DFT results

At the PET-MAD-S 1.6 (machine-learned potential) level, AgHg2InS4 (I-42m) (+1% uniaxial strain along [001]) shows a lowest Γ-point phonon frequency excluding acoustic modes (imaginary reported as negative) of 17.27 cm-1.
According to DFT (PBEsol), YNiC2 (Amm2, orthorhombic) has a density of states within about 0.2 eV of the Fermi energy of 0.321 states/eV per atom, an average Fermi velocity of 3.505 10⁵ m/s, a shear modulus (VRH average) of 104.8 GPa, a Hill-averaged Young's modulus of 260.9 GPa, a Poisson's ratio νH in the Hill approximation of 0.244 and a longitudinal sound speed in the polycrystalline material of 7.170 km s⁻¹.
According to MACE-MPA-0 (machine-learned potential), MoN (P63/mmc, hexagonal) (remark: without LO-TO splitting) has a highest Γ-point phonon frequency of 622 cm-1.
According to SG4, MgZnTe2 (I-42d) (+0.5% biaxial strain in the (110) plane) has an E(ε) − E(0) of 0.287 meV atom⁻¹ and an average of the two in-plane principal stresses (tension taken as positive) of 0.340 GPa.
According to PET-MAD-S 1.6 (machine-learned potential), Be2Zn2STe3 (Pmm2) has a bulk modulus of 57 GPa.
According to hybrid DFT (HSE06), KLa2NbO6 (C2/m) (+2% biaxial strain in the (001) plane) has a cell volume per atom of 16 Å³ per atom.
At the PET-MAD-S 1.6 (machine-learned potential) level, MgTiO3 (C2/m, monoclinic) shows a bulk modulus of 116 GPa. In experiments on MgTiO3 (R-3), the bulk modulus is 161 GPa (single crystal, high-pressure single-crystal X-ray diffraction).
According to PET-MAD-S 1.6 (machine-learned potential), Sn3GeRuP4 (P1, triclinic) has a cell volume per atom of 21 Å³ per atom.
At the DFT (r2SCAN) level, Ga2AlPSb2 (P3m1) (-1% biaxial strain in the (10-10) plane) shows a c of 10.20 angstrom, a crystallographic density Dx of 4.734 g/cm^3, a ⟨dNN⟩ of 2.497 angstrom, a min. Ga–1NN distance of 2.346 angstrom, a longest Ga–neighbour distance in the first coordination sphere of 2.636 angstrom and an out-of-plane strain ε⊥ for the (10-10) orientation of 0.640 %.
According to DFT (LDA), K2LaBiS4 (P2/m) (remark: doubtful) has a directionally averaged hole effective mass (harmonic mean) of 0.721 m0.
According to DFT (r2SCAN), Zn3Ag (P-6m2, hexagonal) has a crystallographic density Dx of 8.417 g/cm^3, a ⟨dNN⟩ of 2.674 angstrom, an a of 2.845 angstrom, a c of 8.557 angstrom and a mean distance between the zinc site and the 12 closest atoms of 2.763 angstrom.
According to PBEsol+D3(BJ), chalcopyrite ZnGeAs2 (uniaxial [100] strain of -2%) has an E(ε) − E(0) of 1.993 meV atom⁻¹ and a σ (uniaxial, tension positive) of -1.415 GPa.
According to BEEF-vdW, SrZn3 (R-3m) has a ΔHf of -0.2 eV/atom.
According to DFT (PBEsol), Ga6P2As3Sb (P-4m2, tetragonal) has a lowest Γ-point phonon frequency excluding acoustic modes (imaginary reported as negative) of 45.44 cm-1.
At the hybrid DFT (HSE06) level, CsPbCO3F (P-6m2, hexagonal) shows a calculated min. direct gap of 5.064 eV.
At the DFT (r2SCAN) level, LiMgAlO3 (Imm2) shows a ΔHf of -3.0 eV/atom.
At the BLYP level, MgLaZn2Ge2 (P-3m1) shows a density of states within about 0.2 eV of the Fermi energy of 0.332 states/eV per atom.
According to SevenNet-l3i5 (machine-learned potential), Ti4S5O (C2) has a bulk modulus of 76 GPa.
According to hybrid DFT (HSE06), Au8SnSi (P-42m, tetragonal) has a calculated energy gap of 0.0 eV.
At the DFT (r2SCAN) level, Sr3TiAl2O9 (P-3m1, trigonal) ((0001) in-plane biaxial strain of +0.5%) shows a lowest Γ-point phonon frequency excluding acoustic modes (imaginary reported as negative) of 131.4 cm-1.
According to DFT (r2SCAN), Ag8CuNi (Cmmm, orthorhombic) ((001) in-plane biaxial strain of +3%) (remark: without LO-TO splitting) has a highest Γ-point phonon frequency of 195 cm-1.
According to DFT (r2SCAN), BaSrZn2In2 (P-3m1, trigonal) has a density of states within about 0.2 eV of the Fermi energy of 0.422 states/eV per atom.
At the r2SCAN+D3(BJ) level, SiP (R3m, rhombohedral) (uniaxial [1-100] strain of +1%) shows a calculated min. direct gap of 2.129 eV. Measurements on unstrained SiP (Cmc21) find a band gap of 1.71 eV.
At the DFT (r2SCAN) level, AuAlSe2 (C2/c, monoclinic) shows an electron band mass of 0.30 m0.
At the DFT (PBEsol) level, SnGe4C (I-4m2, tetragonal) ((001) in-plane biaxial strain of -0.75%) (remark: doubtful: the average over energy may be far from the value at the Fermi level itself, and can even change the other way) shows a density of states within about 0.2 eV of the Fermi energy of 0.252 states/eV per atom.
At the DFT (r2SCAN) level, YAg2Zn2 (I4/mmm, tetragonal) shows a bulk modulus of 86 GPa.
At the hybrid DFT (HSE06) level, BaMg2Au (R3m, rhombohedral) (remark: doubtful: it includes the strain energy of another functional's geometry) shows a ΔHf of -0.4 eV/atom.
According to r2SCAN+D3(BJ), InGaO3 (Cmc21, orthorhombic) has a highest zone-center phonon frequency of the computed cell of 725.2 cm-1.
According to DFT (r2SCAN), Ca2MoInN (P4/mmm) has a net spin moment of 0.3 Bohr magnetons per atom.
At the hybrid DFT (HSE06) level, CuTe2 (Pnnm, orthorhombic) shows a calculated energy gap of 0.0 eV. Measurements on CuTe2 (Pa-3) find a band gap of 0 eV (a metal, no gap).
At the HSE12s level, Y3ScC2 (R-3m) shows a density of states within about 0.4 eV of the Fermi energy of 0.550 states/eV per atom, a shear modulus (VRH average) of 38.83 GPa, a Hill-averaged Young's modulus of 98.85 GPa, an elastic stiffness coefficient c11 of 179.0 GPa, an elastic stiffness coefficient c12 of 49.73 GPa and an elastic stiffness coefficient c13 of 23.63 GPa.
At the BLYP level, Zr2Nb4C3 (P-3m1) (remark: doubtful: it includes the strain energy of another functional's geometry) shows a ΔHf of -0.5 eV/atom.